Calculated properties

orthorhombic Rb2CuTaSe4 [Fddd, No. 70] / DFT (r2SCAN) / atomic volume: 31.5 Å³ per atom [experimental value: volume 31.01 Å³/atom (diffraction)]